- cubic Eu4MgRh in F-43m: PBE+U highest spin moment of any atom 6.820 μ_B
- cubic Cd2MoO6Si in Fm-3m: MACE-MPA-0 (machine-learned potential) mean atomic volume 11 A^3/atom
- rhombohedral AlGaIn2S6 in R3: MACE-MPA-0 (machine-learned potential) K0 80 GPa
- cubic Ni in Fm-3m, ferromagnetically ordered: DFT-PBEsol magnetization M 0.7 μB per atom; vs measured: Ni (Fm-3m): saturation moment per atom 0.6 μB (bulk value)
- hexagonal BP in P6_3/mmc: vdW-DF-cx mean atomic volume 16 A^3/atom; vs measured: BP (F-43m): volume 11.77 Å³/atom (diffraction)
- Br2ClI3Sb2, freestanding sheet: DFT-PBE (remark: doubtful) electron affinity 4.1 eV
- orthorhombic AlIn2P2Sb in Imm2, (100) biaxial strain, ε∥ = +1.5%, ε⊥ = 0: PET-OMAD-S (machine-learned potential) (remark: without LO-TO splitting) maximum zone-center phonon frequency (no LO-TO splitting) 360 cm-1
- zinc-blende GaSb in F-43m, under uniaxial strain of -2.4% in the [001] direction, other dimensions fixed: GW (G0W0@PBE) (remark: doubtful: the step to a band edge, which was taken from another method's bands, may not hold here) calculated VBM–CBM gap 0.9 eV; vs measured: unstrained GaSb (zinc blende, F-43m): band gap 0.81 eV (0 K, low-temperature photoluminescence)
- rhombohedral O3SiZn in R32, -1% [0001] uniaxial strain: HSE06@PBE calculated VBM–CBM gap 5.3 eV
- trigonal Ge7Si in P3m1: PET-MAD-S 1.6 (machine-learned potential) (remark: without LO-TO splitting) maximum zone-center phonon frequency (no LO-TO splitting) 389 cm-1
- MnFe2Pd3 in P4/mmm: DFT (LDA) magnetization M 1.7 μB per atom
- α-PbO2-type SnO2 in Pbcn, -1% biaxial strain in the (010) plane: DFT-PBEsol lattice parameter along the a axis 4.700 Å, lattice constant b 5.816 Å, c 5.202 Å, density 7.040 g/cm^3, average nearest-neighbour interatomic distance 2.037 Å, distance from oxygen to the closest atom in its first coordination shell 2.037 Å; vs measured: SnO2 (Pbcn): a = 4.714, b = 5.727, c = 5.214 Å (powder, X-ray diffraction, on the paper's own axes); unstrained SnO2 (P42/mnm): density 7 g/cm³ (288 to 298 K)
- trigonal Mo2Se3Te in P3m1, +1.6% biaxial strain parallel to (0001): PBE+D3(BJ) strain energy Es 6.291 meV per atom, average in-plane stress (tensile positive) 3.074 GPa
- P in Cmce: PBE+D3(BJ) maximum distance from P to its first-shell neighbors 2.253 Å
- monoclinic As4Cr3Fe in P2/m: DFT-PBEsol magnetization M 1.0 μB per atom
- filled skutterudite LaOs4Sb12: PBEsol+U calculated VBM–CBM gap 0.0 eV; vs measured: band gap 0 eV (a metal, no gap)